Computed values

DFT-PBEsol gives BAlAsSb (space group Pmm2) (remark: without LO-TO splitting) a maximum zone-center phonon frequency (no LO-TO splitting) of 562 cm⁻¹.
PET-OMAD-S (machine-learned potential) predicts that In3Al3N4Sb2 (space group P3m1) (remark: without LO-TO splitting) has a maximum zone-center phonon frequency (no LO-TO splitting) of 749 cm⁻¹.
PET-OMAD-S (machine-learned potential) gives Al4PAs2Sb (space group I-42m) (remark: without LO-TO splitting) a maximum zone-center phonon frequency (no LO-TO splitting) of 404 cm⁻¹.
DFT-r2SCAN predicts that wurtzite InN (space group P63mc) (remark: without LO-TO splitting) has a maximum zone-center phonon frequency (no LO-TO splitting) of 573 cm⁻¹. In experiments on InN (F-43m), the highest zone-centre phonon is 457 cm⁻¹ (film, Raman scattering).